Calculated properties

As measured, BaZrO3 (Pm-3m) has a shear modulus of 103 GPa (cubic perovskite), a Young's modulus of 240.5 GPa (polycrystal, 96% dense, 298 K) and a Poisson's ratio of 0.237 (polycrystal, 96% dense, 298 K). SevenNet-l3i5 (machine-learned potential) gives cubic perovskite BZO a G$_{VRH}$ of 88.45 GPa, a Hill-averaged Young's modulus of 221.4 GPa, an elastic stiffness c11 of 289.5 GPa, an elastic stiffness c12 of 78.37 GPa, an elastic stiffness c44 of 78.56 GPa and a Poisson's ratio (Voigt–Reuss–Hill average) of 0.252.

r2SCAN+SOC gives CsInCuSe$_2$ in Cmme, no. 67 a theoretical E$_g$ of 0.00 eV.

PBE0 gives Cu$_2$GeS$_2$Te in Imm2, no. 44 a theoretical E$_g$ of 1.73 eV.

HLE17 predicts that 2H-WTe2 in P63/mmc (+1.5% uniaxial strain along [11-20], other dimensions held) has a median energy of optical transitions of 3.090 eV.

PBEsol+D3(BJ) predicts that Be$_3$HgS$_4$ in P-43m, no. 215 has a bulk modulus of 91 GPa.

rev-vdW-DF2 predicts that silver chromium thiophosphate (AgCrP$_2$S$_6$) in P2/c, no. 13 (ε_[001] = -1.2%, uniaxial) (remark: not the ground state) has a max. atomic spin moment m$_s$ of 2.794 Bohr magnetons, an elastic strain energy of 0.923 meV/atom and a σ$_{uniaxial}$ (tensile > 0) of -1.139 GPa.

In experiments on unstrained Sc2O3 (Ia-3), the band gap is 6.3 eV. SOGGA11 gives scandia (Sc$_2$O$_3$) in C2/m, no. 12 ([001], [010] shear strain component = +1.2%) a theoretical E$_g$ of 3.97 eV.

rSCAN gives Ga$_2$Al$_6$P$_6$BiSb in Cm, no. 8 (P = 1 GPa) (remark: doubtful: the average over energy may be far from the value at the Fermi level itself, and can even change the other way) a density of states N(E) averaged over approximately E$_F$ ± 0.4 eV of 0.080 states/eV per atom.

r2SCAN predicts that KSrHgSb in P-43m, no. 215 has a formation energy per atom of -0.79 eV atom⁻¹.

r2SCAN+D3(BJ) predicts that HfTa$_2$VS$_8$ in P2/m, no. 10 has a magnetic moment per atom of 0.16 Bohr magnetons per atom.

SOGGA11 predicts that Zr$_2$AuZn$_3$ in R-3m, no. 166 has a formation energy per atom of -0.33 eV atom⁻¹.

PBEsol gives MnAu$_5$ in Pmmn, no. 59 (+1.2% (100) biaxial strain) a magnetic moment per atom of 0.71 Bohr magnetons per atom.

r2SCAN gives Al$_2$GeS in I-42d, no. 122 a hole effective mass (harmonic mean over directions) of 0.553 m0 and a median energy of optical transitions of 4.276 eV.

PBEsol gives Ti₂SiCrC₄ in P3m1, #156 a cell volume per atom of 11.7 Å3/atom.

r2SCAN gives Mg$_2$LaSbO$_6$ in R3, no. 146 an electron effective mass m* of 0.48 m0.

PBEsol predicts that Si3Ge5 in R3m (+3% biaxial strain in the (0001) plane, other dimensions held) has an elastic strain energy of 22.04 meV/atom and a direction-averaged in-plane stress σ$_{ip}$ (positive for tension) of 5.166 GPa.

MACE-MPA-0 (machine-learned potential) gives Co$_2$CrGaO$_6$ in R3, no. 146 (+0.8% (0001) biaxial strain) an elastic strain energy of 1.081 meV/atom and a direction-averaged in-plane stress σ$_{ip}$ (positive for tension) of 2.236 GPa.

r2SCAN gives MgZn$_3$Se$_4$ in P-43m, no. 215 a formation energy per atom of -0.99 eV atom⁻¹.

r2SCAN gives MgHg$_4$SeTe$_4$ in Imm2, no. 44 a cell volume per atom of 34.0 Å3/atom.

PBEsol gives yttrium tantalate (YTaO$_4$) in P2$_1$, no. 4 a wavenumber of the lowest-lying optical phonon at the Brillouin zone centre (negative if imaginary) of 123.8 cm^-1, an average ε$_∞$ of 5.315 and a n$_{avg}$ (long-wavelength limit, mean over directions) of 2.305.

r2SCAN gives Mo$_2$WSe$_6$ in C2/m, no. 12 a density of states N(E) averaged over approximately E$_F$ ± 0.2 eV of 0.515 states/eV per atom.

rev-vdW-DF2 predicts that W$_4$S$_4$Te$_3$Se in Cm, no. 8 (-2.4% strain along [010], no Poisson relaxation) has a theoretical E$_g$ of 0.00 eV.

r2SCAN gives Mo4InAlC2 in P-6m2 a density of states N(E) averaged over approximately E$_F$ ± 0.2 eV of 0.527 states/eV per atom.

PET-OMat-S (machine-learned potential) gives CoZrNi$_2$Si$_4$ in Pmm2, no. 25 (remark: doubtful: it relaxed to a cell whose proportions differ from the given one's by over 8%) a bulk modulus of 155 GPa.

SevenNet-l3i5+D3(BJ) (machine-learned potential) predicts that CsScSe$_2$ in C2/c, no. 15 has a wavenumber of the lowest-lying optical phonon at the Brillouin zone centre (negative if imaginary) of 22.58 cm^-1.

HSE06 gives GeHfO$_3$ in Pm-3m, no. 221 (remark: doubtful) a hole effective mass (harmonic mean over directions) of 1.509 m0.

HSE06 gives MgSc4Ag2Zn in R-3m a bulk modulus of 73 GPa.

r2SCAN predicts that SrTl$_2$Se$_2$O$_8$ in R-3m, no. 166 (remark: doubtful) has a hole effective mass (harmonic mean over directions) of 2.386 m0.

r2SCAN predicts that L10 TiRh (-2% (001) biaxial strain) (remark: doubtful) has an elastic strain energy of 9.517 meV/atom.

PET-OMAD-S (machine-learned potential) predicts that MgAgCl$_3$ in R-3, no. 148 has an elastic stiffness c44 of 3.88 GPa, a Poisson's ratio (Voigt–Reuss–Hill average) of 0.415, an isotropic aggregate V$_P$ of 3.859 km/s, a transverse wave speed c$_T$ in a polycrystalline solid of 1.472 km/s and a Debye temperature Θ$_D$ from the average sound velocity of 178.6 K.

PBEsol predicts that ordered PdTe$_{0.5}$Se$_{0.5}$S in P1 (P1 order with 67% unlike pairs) has a density ρ of 6.439 g/cm³ and an average nearest-neighbor distance of 2.338 angstrom.

r2SCAN gives C$_2$ZnN$_2$Se$_2$ in P2$_1$/c, no. 14 a hole effective mass (harmonic mean over directions) of 1.607 m0.